DFT results

monoclinic molybdenum tungsten selenide (MoWSe4) in C2/m, monoclinic, freestanding sheet, thickness 1 layer / PBE+D3(BJ) / E_vac − E_CBM: 3.65 eV
alpha-SnSe in Pnma, sheet, 1 layer / HSE06@PBE / E_vac − E_CBM: 3.24 eV; vs measured: SnSe (orthorhombic (GeS-type, Pnma)): electron affinity = 4.03 eV ((100) face, photoemission plus optical absorption)
orthorhombic KO4Cl, (001) face, t_film = 11.2 Å / PBE0@PBE / E_vac − E_CBM: 0.93 eV
cubic zinc telluride (ZnTe) in F-43m, cubic, (110) face, t_film = 10.9 Å / HSEsol / E_vac − E_CBM: 3.40 eV; vs measured: ZnTe (F-43m): electron affinity = 3.5 eV (approximate value)
wulfenite (PbMoO4), (001) face, t_film = 9.2 Å / r2SCAN+rVV10 / E_vac − E_CBM: 4.35 eV
orthorhombic tungsten molybdenum telluride (WMoTe4) in Pmmn, orthorhombic, freestanding sheet, thickness 1 layer / DFT-PBE / E_vac − E_CBM: 3.06 eV
Bi3SbSe6, sheet / PBE+D4 (remark: doubtful) / E_vac − E_CBM: 5.13 eV
rhombohedral In2TeSe in R3m, rhombohedral, freestanding sheet, 2-layer / PBE+D4 (remark: doubtful) / E_vac − E_CBM: 4.29 eV